DFT results

tetragonal indium gallium aluminum antimonide In2GaAlSb4 in P-4m2, +2.4% equibiaxial strain in (001)
functional: MACE-MPA-0 (machine-learned potential)
V/N: 33.4 Å3/atom

orthorhombic elemental manganese in Fmmm
functional: PET-OMat-S (machine-learned potential)
V/N: 11.3 Å3/atom
measured: Mn (I-43m): volume = 12.21 Å³/atom (298 K, diffraction)

gold
functional: LDA
V/N: 16.5 Å3/atom
measured: volume = 16.96 Å³/atom (diffraction)

monoclinic SnPtS2Se2 in Pm, +1.5% equibiaxial strain in (001)
functional: PBE+D3(BJ)
V/N: 21.4 Å3/atom